| Compound | Space group | Case | Method | Average volume per atom [Å^3/atom] | experiment |
|---|---|---|---|---|---|
| tetragonal PdO | P42/mmc | - | DFT (PBEsol) | 12 | volume = 12.23 Å³/atom (diffraction) |
| Sc2Ge2Se2S3 | P3m1, no. 156 | (0001) plane strained biaxially by +0.5% | r²SCAN+rVV10 | 22 | - |
| KSb2 | Fd-3m, no. 227 | - | DFT (PBEsol) | 31 | - |
| ordered Hf0.25Ti0.75Si0.75Ge0.25 | Pm, no. 6 | (010) plane strained biaxially by +0.8% | PET-OMAD-S (machine-learned potential) | 16 | - |